[LDA] cubic ReO3, +2% uniaxial strain parallel to [001]: calculated band gap = 0.00 eV; vs measured: unstrained ReO3 (Pm-3m): band gap = 0 eV (a metal, no gap)
[r2SCAN] Gd1 La1 Si4 (I-4m2, No. 119): calculated band gap = 0.00 eV